DFT results

We ran DD-r2SCANH with spin-orbit coupling on ilmenite-type ZnGeO₃ and found that its excess of the least direct gap over the band gap by DD-r2SCANH is 0.18 eV. When CeMg2Si2-type BaPd₂As₂ is calculated with DFT-r2SCAN, the plasma energy in r2SCAN is 4.24 eV, the resistivity at 300 K of a square wire 8 nm wide in r2SCAN is 36.7 μΩ cm, the phonon-limited resistivity at 77 K by Ziman's formula is 5.58 μΩ cm, the rise of the phonon-limited resistivity with temperature at 300 K in r2SCAN is 0.35 % per K, the Drude lifetime of the electrons at 300 K in r2SCAN is 9.9 fs and the ratio of the highest to the lowest resistivity by direction in r2SCAN is 2.18. When GeSeS (space group Cc) (temperature: 300, bands: hse06, carriers: holes, doping: 19) is calculated with AMSET (r2SCAN's bands fitted to HSE06's, with spin-orbit coupling), the share of polar phonons in the pure crystal's scattering of holes at 300 K is 84 %, the rate at which polar phonons scatter holes in the pure crystal at 300 K is 122.1 per ps and the Seebeck coefficient with 10¹⁹ holes per cm³ at 300 K by AMSET is 397 μV/K. We ran DFT-r2SCAN on intermetallic PaPtIn (space group F-43m) and found that its density is 12.25 g/cm³ and its cohesive energy is 5.59 eV/atom. We ran DFT-PBEsol on intermetallic SrGa₂Al₂ (space group I4/mmm) and found that its phonon-limited resistivity at 300 K along the best direction is 17.24 μΩ cm, its ratio of the highest to the lowest resistivity by direction is 2.61, its phonon-limited resistivity at 77 K by Ziman's formula is 3.58 μΩ cm, its rise of the phonon-limited resistivity with temperature at 300 K is 0.36 % per K, its Drude lifetime of the electrons at 300 K is 11.5 fs and its plasma energy in PBEsol is 4.43 eV. We ran r2SCAN+rVV10 on SrHfN₂ (strontium hafnium nitride) (space group P6₃/mmc) and found that its net magnetic moment is 0.00 μB/atom. We ran an optimally tuned hybrid with spin-orbit coupling on alpha-TeO2 (space group P41212) and found that its calculated band gap is 4.49 eV. As measured, it has an optical gap of 3.75 eV (α). We ran r2SCAN+rVV10 on Cs2NiP2 (space group Cmcm) and found that its static dielectric constant is 11.8. We ran DFT-r2SCAN on intermetallic ScAlSn (space group Cmcm) and found that its net magnetic moment is 0.00 μB/atom. When Fe3GaC (space group R-3m) is calculated with DFT-r2SCAN, the density is 7.34 g/cm³, the energy above competing phases is 134 meV/atom, the cohesive energy is 4.86 eV/atom and the states at Fermi level is 0.45 per eV per atom. We ran r2SCAN, averaged at 300 K on BaMn2As2 (space group I4/mmm) and found that its mean hole mass is 0.95 mₑ. When LuPdAu (space group I4mm) is calculated with DFT-r2SCAN, the density is 13.94 g/cm³, the energy above competing phases is 40 meV/atom, the cohesive energy is 4.85 eV/atom and the states at Fermi level is 0.47 per eV per atom. When ThTe3 (space group P21/m) is calculated with an independent-particle absorption spectrum (r2SCAN+rVV10, shifted to G0W0's gap), the spread of the onset of absorption between polarisations is 0.53 eV, the limiting solar efficiency of a film 500 nm thick is 28.0 %, the absorption coefficient at 1064 nm is 0.00 per μm, the birefringence at 1064 nm is 1.109, the refractive index at 1064 nm is 3.27 and the calculated height of the onset of absorption above the band gap is 0.16 eV. We ran DFT-r2SCAN on AgMgF₅ (silver magnesium fluoride) (space group C2/c) and found that its formation energy is -2.20 eV/atom. We ran r2SCAN with independent particles and HSE06's gap on TiMoB₂O₈ (space group I-4m2) (gap: HSE06, wavelength: 589, thickness: 500) and found that its spread of the onset of absorption between polarisations is 0.08 eV, its absorption coefficient at 589 nm is 0.00 per μm, its limiting solar efficiency of a film 500 nm thick is 4.3 %, its electronic permittivity by independent particles is 6.20 and its Abbe number is 11.5. When CrSBr (space group I4₁md) is calculated with r2SCAN+rVV10, the volume is 21.2 Å³/atom. We ran DFT-r2SCAN on WP (tungsten phosphide) (space group I4₁md) and found that its density is 12.32 g/cm³, its cohesive energy is 6.06 eV/atom and its states at Fermi level is 0.528 per eV per atom. Experiment gives WP (MnP type, Pnma) a density of 12.06 g/cm³ (direct density measurement). When RbCuO (rubidium copper oxide) (space group Cmcm) is calculated with DFT-HSE06, the calculated band gap is 2.25 eV. When zinc-blende HgSe is calculated with DFT-PBEsol, the volume is 28.8 Å³/atom. In the lab, HgSe (F-43m) shows a volume of 27.98 Å³/atom (diffraction). We ran DFT-r2SCAN on cubic Laves phase YAl₂ and found that its volume is 20.2 Å³/atom. When Rb₃Ta₂AsS₁₁ (space group Cc) is calculated with r2SCAN+rVV10, the net magnetic moment is 0.00 μB/atom. When KSi₂BO₆ (space group I4₁/a) is calculated with r2SCAN, of the electrons alone, at long wavelengths, the refractive index is 1.559 and the birefringence is 0.003. Experiment gives KSi2BO6 (P212121) a refractive index of 1.561 (at 589 nm, least principal value, immersion). We ran r2SCAN+rVV10 on Pb2IBr2Cl (space group Pmn21) and found that its hole mass in the heaviest direction is 1.82 mₑ, its holes' distance to the next band at their edge is 0.00 eV, its electrons' least distance to the next band, among the states near their edge is 0.00 eV, its holes' least distance to the next band, among the states near their edge is 0.00 eV, its mean mass of the heavier carrier is 1.28 mₑ and its ratio of the heavier carrier's mean mass to the lighter one's is 2.60. We ran DFT-r2SCAN on Ac₂ZnGeO₆ (space group Fm-3m) and found that its formation energy is -2.81 eV/atom. When Ra2BaPt2 (space group R-3m) is calculated with DFT-r2SCAN, the density is 7.59 g/cm³, the cohesive energy is 3.96 eV/atom and the states at Fermi level is 0.332 per eV per atom. When intermetallic ZrIrBi (space group F-43m) is calculated with DFT-r2SCAN, the electronic permittivity by r2SCAN is 17.96. We ran HSE06 with spin-orbit coupling on WOCl₄ (space group I4) and found that its excess of the least direct gap over the band gap with spin-orbit coupling in HSE06 is 0.04 eV and its valley splitting of the valence edge in HSE06 is 16 meV. When intermetallic Y₉Ir₇ (space group R-3) is calculated with DFT-r2SCAN, the net magnetic moment is 0.00 μB/atom. We ran DFT-r2SCAN on Ca₃Y₆Cu₅Si₅ (calcium yttrium copper silicide) (space group R3m) and found that its density is 4.03 g/cm³ and its cohesive energy is 4.44 eV/atom. We ran Boltzmann equation in r2SCAN on DyThSbO₂ (space group P4/nmm) (temperature: 300) and found that its mean lattice thermal conductivity at 300 K by the Boltzmann equation in r2SCAN is 6.87 W/(m K), its lattice thermal conductivity in r2SCAN at 300 K in the worst direction is 2.65 W/(m K), its ratio of the lattice thermal conductivity in r2SCAN at 300 K in the best direction to that in the worst is 3.4, its mean width of the phonons, as a share of their frequency, in r2SCAN at 300 K is 1.4 % and its share of the lattice thermal conductivity that is tunnelling between modes at 300 K by the Boltzmann equation in r2SCAN is 2 %. We ran DFT-HSE06 on CuZnSn₃P₅ (copper zinc tin phosphide) (space group C2) and found that its calculated band gap is 0.99 eV. We ran r2SCAN+rVV10 on Cd3Se2Br2 (space group P-4m2) and found that its mean electron effective mass is 0.20 m_e.